DFT results

- trigonal Ga2S4Zn [P-3m1, trigonal]: rev-vdW-DF2 hole effective mass mh* harmonically averaged over directions 0.516 m_e
- C4H4Cl2HgN2O [P21/c], at 3 GPa: r2SCAN+rVV10 (remark: doubtful) hole effective mass mh* harmonically averaged over directions 7.095 m_e
- 15R-ZnS [R3m], +3% biaxial strain in the (0001) plane: PBEsol hole effective mass mh* harmonically averaged over directions 0.382 m_e, strain energy per atom 15.62 meV per atom, average in-plane normal stress (+ tensile, − compressive) 4.344 GPa [experiment: unstrained ZnS (phase not stated): hole mass 0.58 m_e (300 K, zincblende and wurtzite not distinguished)]
- CaHfPb2O6 [F-43m]: LDA (remark: doubtful) hole effective mass mh* harmonically averaged over directions 1.464 m_e
- monoclinic La2O7Zr2 [C2/m, monoclinic], +3% biaxial strain in the (001) plane, other dimensions held: r2SCAN (remark: doubtful) hole effective mass mh* harmonically averaged over directions 1.977 m_e
- orthorhombic GeN2Zn: PBEsol hole effective mass mh* harmonically averaged over directions 0.509 m_e
- tetragonal KLiO4W [I-4, tetragonal]: HSE03 (remark: doubtful) hole effective mass mh* harmonically averaged over directions 5.678 m_e
- trigonal Hg3Mg5S7Se [P3m1, trigonal], +2% biaxial strain in the (0001) plane, other dimensions held: PBEsol hole effective mass mh* harmonically averaged over directions 0.299 m_e, strain energy per atom 7.499 meV per atom, average in-plane normal stress (+ tensile, − compressive) 2.464 GPa
- rhombohedral Al7As4Sb3 [R3, rhombohedral], +2.4% uniaxial strain along [0001], other dimensions held: PBEsol hole effective mass mh* harmonically averaged over directions 0.198 m_e, strain energy per atom 5.359 meV per atom, σ_uniaxial (tensile > 0) 2.821 GPa
- monoclinic Mg2O7Ta2 [C2/m, monoclinic], -1.5% uniaxial strain along [100]: PBEsol hole effective mass mh* harmonically averaged over directions 1.616 m_e, median photon energy of the optical transitions 8.398 eV, strain energy per atom 1.455 meV per atom, σ_uniaxial (tensile > 0) -2.267 GPa
- monoclinic C2I4O2Pt2 [C2/c, monoclinic], -2.25% biaxial strain in the (001) plane: r2SCAN+D3(BJ) (remark: doubtful) hole effective mass mh* harmonically averaged over directions 2.310 m_e
- monoclinic C6H10S2 [P2_1/c, monoclinic]: rVV10 hole effective mass mh* harmonically averaged over directions 1.338 m_e
- β-O3Te, -2.4% uniaxial strain along [0001], other dimensions held: SG4 hole effective mass mh* harmonically averaged over directions 2.340 m_e, strain energy per atom 6.023 meV per atom, σ_uniaxial (tensile > 0) -6.399 GPa
- Li2Y2SiS6 [Cc]: HSE06 (remark: doubtful) hole effective mass mh* harmonically averaged over directions 1.268 m_e
- hexagonal InS [P6_3/mmc, hexagonal], at 8 GPa: PBEsol+D3(BJ) hole effective mass mh* harmonically averaged over directions 0.288 m_e
- MgBeZn2Se4 [I-42m]: PBEsol hole effective mass mh* harmonically averaged over directions 0.326 m_e, Voigt–Reuss–Hill shear modulus 27.79 GPa, E_Hill 72.73 GPa, c11 90.78 GPa, c12 51.88 GPa
- hexagonal OPbTeZn [P6_3mc, hexagonal]: PBEsol hole effective mass mh* harmonically averaged over directions 0.310 m_e, Voigt–Reuss–Hill shear modulus 21.97 GPa, E_Hill 58.55 GPa, c11 93.25 GPa, c12 48.62 GPa
- eriochalcite (Cl2CuH4O2), at 2.5 GPa: r2SCAN+rVV10 (remark: doubtful) hole effective mass mh* harmonically averaged over directions 3.473 m_e
- orthorhombic C2H6Cl5SeTa [Cmc2_1, orthorhombic], +3.38% shear strain between [001] and [100]: r2SCAN+D3(BJ) hole effective mass mh* harmonically averaged over directions 4.075 m_e, strain energy per atom -0.125 meV per atom, stress in shear 0.014 GPa
- monoclinic GeLi2PbS3Se [Cm, monoclinic]: r2SCAN hole effective mass mh* harmonically averaged over directions 0.528 m_e
- monoclinic C7H3F2As [P2_1/m, monoclinic]: rVV10 (remark: doubtful) hole effective mass mh* harmonically averaged over directions 2.576 m_e
- monoclinic ordered Al2S0.5Se2.5 [C2/m, monoclinic]: r2SCAN hole effective mass mh* harmonically averaged over directions 0.806 m_e
- α-GeS: HLE16 hole effective mass mh* harmonically averaged over directions 1.260 m_e, median photon energy of the optical transitions 4.703 eV [experiment: hole mass 1.59 m_e (orthorhombic layered, along b, 77 K, ARPES)]
- Mg3As2O8 [Cmce]: r2SCAN (remark: doubtful) hole effective mass mh* harmonically averaged over directions 3.245 m_e